{"compound": "SrS", "system": "(110) film, about 8 Å thick", "method": "HSE06@PBE", "electron affinity [eV]": 1.7}
{"compound": "epsilon-indium monoselenide", "system": "free-standing 2D crystal, 3 layers", "method": "optB86b-vdW", "electron affinity [eV]": 4.9, "experiment": "InSe (layered, R3m): electron affinity 4.45 eV (few layers)"}
{"compound": "(0 0 1) monoclinic Na₂Be₂O₃ surface", "space_group": "P2₁/c, No. 14", "system": "12.3 Å film", "method": "DFT-PBEsol", "electron affinity [eV]": 1.6}
{"compound": "GeSiO4", "space_group": "P21/c", "system": "(001) surface, 7.0 Å film", "method": "DFT-PBEsol", "electron affinity [eV]": 4.3}
{"compound": "AlAs (aluminum arsenide)", "system": "(110) thin film, about 8 Å thick, with P for the outermost As", "method": "hybrid DFT (HSE06)", "electron affinity [eV]": 4.1}
{"compound": "CdI2-type magnesium dichloride", "system": "free-standing 2D crystal, 1 layer", "method": "HSE06@PBE", "electron affinity [eV]": 1.8}
{"compound": "cubic BAs", "space_group": "F-43m", "system": "(110) surface, 21.9 Å film", "method": "PBE+D3(BJ)", "electron affinity [eV]": 4.7}
{"compound": "(1 1 0) rocksalt silver(I) chloride surface", "space_group": "Fm-3m, No. 225", "system": "9.6 Å film", "method": "rSCAN", "electron affinity [eV]": 4.3, "experiment": "AgCl (Fm-3m): electron affinity 3 eV"}
{"compound": "(1 0 0) tetragonal KAg₂SbTe₄ surface", "space_group": "I-42m, No. 121", "system": "14.6 Å film", "method": "RPBE", "electron affinity [eV]": 3.3}
{"compound": "(0001) beta-germanium(IV) nitride surface", "system": "4.6 Å film", "method": "PW91", "electron affinity [eV]": 5.6}
{"compound": "tetragonal GeSe₂ (germanium diselenide)", "space_group": "I-42d, No. 122", "system": "(1 1 0) surface plane, 8.5 Å film", "method": "hybrid DFT (HSE06)", "electron affinity [eV]": 4.4}
{"compound": "(11-20) rhombohedral CuNbO₃ surface", "space_group": "R-3c, No. 167", "system": "5.1 Å film", "method": "DFT-PBEsol", "electron affinity [eV]": 4.1}
{"compound": "rock-salt SnSe", "space_group": "Fm-3m", "system": "(001) surface, 14.9 Å film", "method": "DFT (LDA)", "electron affinity [eV]": 4.2, "experiment": "SnSe (orthorhombic (GeS-type, Pnma)): electron affinity 4.03 eV ((100) face, photoemission plus optical absorption)"}
{"compound": "monoclinic ordered In₀.₇₅Ga₀.₂₅Se", "space_group": "Pm, No. 6", "system": "free-standing 2D crystal, 2 layers", "method": "DFT (LDA)", "remark": "doubtful", "electron affinity [eV]": 4.8}
{"compound": "RbAsF6", "space_group": "R-3", "system": "(11-20) surface, 11.4 Å film", "method": "LAK", "electron affinity [eV]": 3.4}
{"compound": "(0 1 0) orthorhombic ordered TaAs₀.₅P₀.₅ surface", "space_group": "Imm2, No. 44", "system": "3.4 Å film", "method": "DFT-PBE", "electron affinity [eV]": 4.7}